First-principles data

With DFT-PBEsol, we obtain for Mo2GeSi3 [#38] a volume per atom of 13.7 Å3/atom.
With DFT-PBEsol, we obtain for Cs2Ni3P2I2 [Fmm2] a volume per atom of 28.4 Å3/atom.
With PBE+D3(BJ), we obtain for In6TeSSe4 [#8] a volume per atom of 26.3 Å3/atom.
With GFN1-xTB (tight binding), we obtain for Ga2Al3P4As [R3m] a volume per atom of 21.9 Å3/atom.
As measured, unstrained LiBGeO4 (I-4) has a volume of 9.99 Å³/atom (diffraction). With SevenNet-0 (machine-learned potential), we obtain for LiBGeO4 [#82] (+2.4% biaxial strain in the (001) plane) a volume per atom of 10.6 Å3/atom.
With DFT-PBE, we obtain for Al6NP3Sb2 [P3m1] (at 3 GPa) a volume per atom of 21.0 Å3/atom.
Calculations on AlPb [#166] with DFT-PBE yield a volume per atom of 25.7 Å3/atom.
Calculations on IrPtCo2Cu2 [#156] with DFT-PBEsol yield a volume per atom of 12.4 Å3/atom.
With SCAN, we obtain for RbLuAsI [#160] (at 1 GPa) a volume per atom of 32.7 Å3/atom.
Calculations on Cu2Al3 [#71] (+0.8% uniaxial strain along [100]) with EAM (force field) yield a volume per atom of 13.3 Å3/atom.
Calculations on Ba2ZrTiO6 [P4/mmm] (-0.8% biaxial strain in the (100) plane) with PET-OMat-S (machine-learned potential) yield a volume per atom of 14.0 Å3/atom.
Calculations on Zn3Se2Te [#164] with DFT-PBE yield a volume per atom of 20.8 Å3/atom.